DFT results

We ran DFT-PBEsol on Ti3Cu [Pm-3m] (-0.5% biaxial strain in the (110) plane) and found that its mass per unit volume is 5.737 g/cm3, its mean nearest-neighbour (NN) spacing is 2.756 angstrom, its shortest bond length from Ti to its first coordination sphere is 2.756 angstrom and its distance from titanium to the furthest atom in its first coordination sphere is 2.791 angstrom.
When hexagonal Co<sub>3</sub>Ta [#194] is calculated with DFT-r2SCAN, the mass per unit volume is 12.72 g/cm3, the mean nearest-neighbour (NN) spacing is 2.456 angstrom, the a is 5.117 angstrom, the unit cell dimension c is 4.117 angstrom and the shortest Co nearest-neighbor distance is 2.421 angstrom. As measured, Co3Ta (α, Cu3Au type, Pm-3m) has a density of 12.25 g/cm³ (X-ray density, metastable phase, X-ray diffraction).
We ran DFT-r2SCAN on HfTa2C [Cmcm] and found that its mass per unit volume is 14.41 g/cm3, its mean nearest-neighbour (NN) spacing is 2.181 angstrom, its a is 4.669 angstrom, its cell parameter along the b axis is 8.884 angstrom and its unit cell dimension c is 6.137 angstrom.
We ran DFT-PBEsol on HgZnSe2 [Cm] and found that its mass per unit volume is 6.882 g/cm3 and its mean nearest-neighbour (NN) spacing is 2.499 angstrom.
When triclinic Ge<sub>2</sub>MgO<sub>5</sub> [#2] is calculated with DFT-r2SCAN, the mass per unit volume is 5.116 g/cm3, the mean nearest-neighbour (NN) spacing is 1.817 angstrom, the a is 5.078 angstrom, the cell parameter along the b axis is 5.496 angstrom, the unit cell dimension c is 6.729 angstrom and the average of the 7 shortest interatomic distances from the Mg site is 2.234 angstrom.
When trigonal Cu<sub>2</sub>LaO<sub>4</sub>Sc [#164] is calculated with DFT-HSE06, the mass per unit volume is 5.000 g/cm3, the mean nearest-neighbour (NN) spacing is 1.941 angstrom, the a is 3.546 angstrom, the unit cell dimension c is 11.44 angstrom and the average of the 6 shortest interatomic distances from the Sc site is 2.232 angstrom.
When orthorhombic Ni<sub>7</sub>Rh<sub>2</sub> [#69] is calculated with DFT-PBEsol, the mass per unit volume is 10.14 g/cm3, the mean nearest-neighbour (NN) spacing is 2.471 angstrom, the a is 3.566 angstrom, the cell parameter along the b axis is 10.59 angstrom, the unit cell dimension c is 10.70 angstrom and the average of the 12 shortest interatomic distances from the Ni site is 2.507 angstrom.
We ran HSE06+D3 on tetragonal BrLaO [#129] and found that its mass per unit volume is 6.090 g/cm3, its mean nearest-neighbour (NN) spacing is 2.682 angstrom, its a is 4.117 angstrom, its unit cell dimension c is 7.555 angstrom and its average of the 4 shortest interatomic distances from the La site is 2.380 angstrom. In experiments on it, the density is 6.11 g/cm³ (PbFCl type, X-ray density from lattice constants, X-ray diffraction) and a = 4.147, c = 7.376 Å (PbFCl type, X-ray diffraction).
We ran DFT-r2SCAN on rhombohedral AsP<sub>3</sub>Sc<sub>8</sub>Te<sub>4</sub> [#166] and found that its mass per unit volume is 4.860 g/cm3, its mean nearest-neighbour (NN) spacing is 2.729 angstrom, its a is 7.848 angstrom, its unit cell dimension c is 19.94 angstrom and its average of the 6 shortest interatomic distances from the Te site is 2.984 angstrom.
When rhombohedral H<sub>2</sub>NbO<sub>6</sub>Ta [#146] is calculated with DFT-r2SCAN, the mass per unit volume is 6.878 g/cm3, the mean nearest-neighbour (NN) spacing is 1.551 angstrom, the a is 4.652 angstrom, the unit cell dimension c is 14.37 angstrom and the average of the 6 shortest interatomic distances from the H site is 2.163 angstrom.
When orthorhombic Co<sub>2</sub>V [#71] is calculated with DFT-PBEsol, the mass per unit volume is 8.583 g/cm3, the mean nearest-neighbour (NN) spacing is 2.465 angstrom, the a is 2.495 angstrom, the cell parameter along the b axis is 3.466 angstrom, the unit cell dimension c is 7.554 angstrom and the average of the 12 shortest interatomic distances from the Co site is 2.486 angstrom.
When monoclinic Al<sub>4</sub>CoHf<sub>2</sub> [#8] is calculated with DFT-r2SCAN, the mass per unit volume is 7.576 g/cm3, the mean nearest-neighbour (NN) spacing is 2.617 angstrom, the a is 10.36 angstrom, the cell parameter along the b axis is 3.124 angstrom, the unit cell dimension c is 7.185 angstrom and the conventional-cell β is 98.98 °.
We ran DFT-r2SCAN on Ga5N2As2Sb [Cm] and found that its mass per unit volume is 5.829 g/cm3, its mean nearest-neighbour (NN) spacing is 2.182 angstrom, its a is 12.31 angstrom, its cell parameter along the b axis is 3.744 angstrom, its unit cell dimension c is 9.233 angstrom and its conventional-cell β is 119.8 °.
We ran DFT-r2SCAN on rhombohedral Cd<sub>3</sub>Hg<sub>2</sub>Se<sub>5</sub> [#160] and found that its mass per unit volume is 6.433 g/cm3, its mean nearest-neighbour (NN) spacing is 2.665 angstrom, its a is 4.361 angstrom, its unit cell dimension c is 53.27 angstrom and its average of the 4 shortest interatomic distances from the Se site is 2.668 angstrom.
When V11Ni [Immm] is calculated with DFT-r2SCAN, the mass per unit volume is 6.615 g/cm3, the mean nearest-neighbour (NN) spacing is 2.509 angstrom, the a is 4.283 angstrom, the cell parameter along the b axis is 5.922 angstrom, the unit cell dimension c is 12.25 angstrom and the average of the 8 shortest interatomic distances from the Ni site is 2.577 angstrom.
When BaPd2Si [Pmmn] is calculated with DFT-r2SCAN, the mass per unit volume is 6.870 g/cm3, the mean nearest-neighbour (NN) spacing is 2.702 angstrom, the a is 4.310 angstrom, the cell parameter along the b axis is 6.871 angstrom, the unit cell dimension c is 6.175 angstrom and the average of the 6 shortest interatomic distances from the Pd site is 2.615 angstrom.
When trigonal Ru<sub>2</sub>S<sub>6</sub>Sr [#162] is calculated with DFT-r2SCAN, the mass per unit volume is 4.670 g/cm3, the mean nearest-neighbour (NN) spacing is 2.373 angstrom, the a is 6.622 angstrom, the unit cell dimension c is 4.514 angstrom and the average of the 2 shortest interatomic distances from the S site is 2.341 angstrom.
We ran DFT-r2SCAN on CdPt5Pd2 [I4/mmm] and found that its mass per unit volume is 17.37 g/cm3, its mean nearest-neighbour (NN) spacing is 2.763 angstrom, its a is 3.957 angstrom, its unit cell dimension c is 15.88 angstrom and its average of the 12 shortest interatomic distances from the Cd site is 2.815 angstrom.
When orthorhombic Co<sub>5</sub>MoTa<sub>6</sub> [#71] is calculated with DFT-r2SCAN (remark: not the ground state), the mass per unit volume is 13.71 g/cm3, the mean nearest-neighbour (NN) spacing is 2.665 angstrom, the a is 4.389 angstrom, the cell parameter along the b axis is 6.198 angstrom, the unit cell dimension c is 13.15 angstrom and the average of the 14 shortest interatomic distances from the Ta site is 2.863 angstrom.
When Ga2Al2BAs5 [P1] (P1 order with 63% unlike pairs) is calculated with DFT-HSE06, the mass per unit volume is 4.623 g/cm3, the mean nearest-neighbour (NN) spacing is 2.308 angstrom, the a is 6.718 angstrom, the cell parameter along the b axis is 7.732 angstrom and the unit cell dimension c is 8.770 angstrom.
When triclinic CaCu<sub>4</sub>Mg<sub>4</sub>Sr [#2] is calculated with DFT-PBEsol, the mass per unit volume is 3.688 g/cm3, the mean nearest-neighbour (NN) spacing is 2.650 angstrom, the a is 5.649 angstrom, the cell parameter along the b axis is 6.590 angstrom, the unit cell dimension c is 6.596 angstrom and the average of the 6 shortest interatomic distances from the Sr site is 3.100 angstrom.
We ran DFT-r2SCAN on rhombohedral Cl<sub>6</sub>CoSn [#148] and found that its mass per unit volume is 3.557 g/cm3, its mean nearest-neighbour (NN) spacing is 2.442 angstrom, its a is 6.159 angstrom, its unit cell dimension c is 16.64 angstrom and its average of the 2 shortest interatomic distances from the Cl site is 2.453 angstrom.
We ran DFT-r2SCAN on monoclinic AlIn<sub>5</sub>P<sub>4</sub>Sb<sub>2</sub> [#8] and found that its mass per unit volume is 4.858 g/cm3, its mean nearest-neighbour (NN) spacing is 2.546 angstrom, its a is 15.90 angstrom, its cell parameter along the b axis is 4.252 angstrom, its unit cell dimension c is 10.19 angstrom and its conventional-cell β is 106.0 °.
When MoMnAs [P-43m] (+1.5% uniaxial strain along [110]) is calculated with DFT-r2SCAN, the mass per unit volume is 8.110 g/cm3, the mean nearest-neighbour (NN) spacing is 2.431 angstrom, the shortest bond length from Mn to its first coordination sphere is 2.364 angstrom, the distance from manganese to the furthest atom in its first coordination sphere is 2.555 angstrom and the average transverse strain is -0.483 %.
When Ni3Au8 [C2/m] is calculated with DFT-r2SCAN, the mass per unit volume is 16.88 g/cm3, the mean nearest-neighbour (NN) spacing is 2.756 angstrom, the a is 8.968 angstrom, the cell parameter along the b axis is 3.879 angstrom, the unit cell dimension c is 10.31 angstrom and the conventional-cell β is 106.0 °.
We ran DFT-r2SCAN on orthorhombic CdO<sub>4</sub>SnZn<sub>2</sub> [#44] and found that its mass per unit volume is 5.475 g/cm3, its mean nearest-neighbour (NN) spacing is 2.048 angstrom, its a is 5.611 angstrom, its cell parameter along the b axis is 5.660 angstrom, its unit cell dimension c is 8.134 angstrom and its average of the 4 shortest interatomic distances from the Zn site is 2.011 angstrom.
When tetragonal LaPRu<sub>2</sub>Si [#107] is calculated with DFT-PBEsol, the mass per unit volume is 7.873 g/cm3, the mean nearest-neighbour (NN) spacing is 2.514 angstrom, the a is 4.125 angstrom, the unit cell dimension c is 9.917 angstrom and the average of the 22 shortest interatomic distances from the La site is 3.419 angstrom.
We ran DFT-HSE06 on diamond cubic Si [Fd-3m] and found that its mass per unit volume is 2.326 g/cm3, its mean nearest-neighbour (NN) spacing is 2.353 angstrom, its a is 5.433 angstrom and its shortest Si nearest-neighbor distance is 2.353 angstrom. In experiments on it, the density is 2.33 g/cm³ (diamond type) and a = 5.43 Å (diamond, 300 K).
We ran r²SCAN+D3(BJ) on demicheleite-(Br) (BiSBr) [Pnma] and found that its mass per unit volume is 6.469 g/cm3, its mean nearest-neighbour (NN) spacing is 2.748 angstrom, its a is 8.235 angstrom, its cell parameter along the b axis is 4.060 angstrom, its unit cell dimension c is 9.856 angstrom and its average of the 2 shortest interatomic distances from the Br site is 3.031 angstrom. Measurements on it find a density of 6.83 g/cm³ (298 K, X-ray) and a = 8.155, b = 4.064, c = 9.86 Å (powder X-ray diffraction, on the paper's own axes).
We ran DFT-r2SCAN on orthorhombic Co<sub>6</sub>Ta<sub>5</sub>W [#71] and found that its mass per unit volume is 14.49 g/cm3, its mean nearest-neighbour (NN) spacing is 2.514 angstrom, its a is 4.212 angstrom, its cell parameter along the b axis is 6.530 angstrom, its unit cell dimension c is 12.02 angstrom and its average of the 8 shortest interatomic distances from the Co site is 2.633 angstrom.
When Cs2TaCl4I2 [I4/mmm] is calculated with DFT-r2SCAN, the mass per unit volume is 4.334 g/cm3, the mean nearest-neighbour (NN) spacing is 2.812 angstrom, the a is 7.858 angstrom, the unit cell dimension c is 10.45 angstrom and the average of the 4 shortest interatomic distances from the Ta site is 2.406 angstrom.
When rhombohedral Cl<sub>3</sub>Li<sub>3</sub>MoO<sub>3</sub> [#146] is calculated with DFT-HSE06, the mass per unit volume is 2.975 g/cm3, the mean nearest-neighbour (NN) spacing is 2.120 angstrom, the a is 5.768 angstrom, the unit cell dimension c is 15.76 angstrom and the average of the 4 shortest interatomic distances from the Cl site is 2.458 angstrom.